DFT results

Task: estimate the RPBE result for TiIr2Al (P4/mmm, #123) (at the lattice parameters of TiCo2Al).
Answer: density of states N(E) averaged over approximately EF ± 0.2 eV 0.842 states/eV per atom and mean Fermi speed 3.058 10⁵ m/s

Q: What does PET-OMat-S (machine-learned potential) give for ordered ZnS0.75Se0.25 (P3m1, #156) ((0001)-plane biaxial strain: +2%)?
A: The elastic strain energy is 6.881 meV atom⁻¹ and the mean in-plane stress σ∥ (positive = tensile) is 2.547 GPa.

Task: estimate the PBEsol result for LiAuCuAl (F-43m) (on the lattice of LiAuAgAl).
Answer: density of states N(E) averaged over approximately EF ± 0.2 eV 0.286 states/eV per atom and mean Fermi speed 11.24 10⁵ m/s

Q: What does HSE06+D3(BJ) give for InSe (Pnnm)?
A: The calculated minimum direct band gap is 1.719 eV.
When InSe (layered) is measured, the smallest direct gap is 1.42 eV (optical).

Q: What does HSE06@PBE give for CdP2SnS6 (R3, #146)?
A: The calculated Eg is 2.47 eV.

Q: What does PBE give for ScN (P63/mmc, #194) (starting from the P63/mmc structure)?
A: The calculated Eg is 0.00 eV.
When ScN (Fm-3m) is measured, the band gap is 0.9 eV.

Q: What does LDA give for ordered WGe0.5Si1.5 (Aem2, #39)?
A: The enthalpy of formation is -0.31 eV/atom.

Q: What does PBEsol give for CuGaC2O6 (R-3, #148)?
A: The electron effective mass m* is 0.83 m_e.

Q: What does LDA give for Ni3Fe (R-3m, #166)?
A: The density of states N(E) averaged over approximately EF ± 0.2 eV is 1.339 states/eV per atom, the mean Fermi speed is 2.457 10⁵ m/s, the spin polarization ratio near the Fermi energy is -62.81 % and the maximum local spin moment is 2.363 μB.
In the lab, Ni3Fe (Pm-3m) shows an ordered moment of 3 μB (for Fe, ordered alloy, approximate value, neutron scattering).

Task: estimate the r2SCAN result for CsCu2Br3 (Cmcm) (+1% uniaxial strain along [010], other dimensions held).
Answer: calculated minimum direct band gap 1.895 eV
In experiments on unstrained CsCu2Br3 (Cmcm), the optical gap is 3.89 eV (powder, photoluminescence excitation peak at room temperature).

Task: estimate the PBEsol result for CaCu5-type YNi5.
Answer: density of states N(E) averaged over approximately EF ± 0.2 eV 0.999 states/eV per atom, spin polarization ratio near the Fermi energy -24.73 % and maximum local spin moment 0.371 μB

Task: estimate the LDA result for VAsCl (Amm2, #38).
Answer: net spin moment 0.00 μ_B/atom

Q: What does r2SCAN give for In5AlP6 (Cm) (-1.5% uniaxial strain along [001])?
A: The lattice parameter along the a axis is 13.69 angstrom, the unit cell dimension b is 4.142 angstrom, the lattice constant c is 11.49 angstrom, the volumetric mass density is 4.419 g/cm^3, the mean nearest-neighbour distance is 2.486 angstrom and the shortest Al–neighbor distance in the first coordination shell is 2.372 angstrom.

Task: estimate the PBE result for Cu2NiSnS4 (Fmm2, #42).
Answer: calculated Eg 0.00 eV
In experiments on Cu2NiSnS4 (phase not stated), the optical gap is 1.35 eV (direct, Cu-rich and Ni-poor film, Tauc plot).

Task: estimate the HSE06 result for CaAl2HfO6 (R32).
Answer: calculated Eg 5.54 eV

Task: estimate the PBE result for a 2D slab of Fe2AsI (uniaxially strained in-plane by +1%, normal to a shortest lattice vector) (remark: doubtful).
Answer: work function Φ 5.16 eV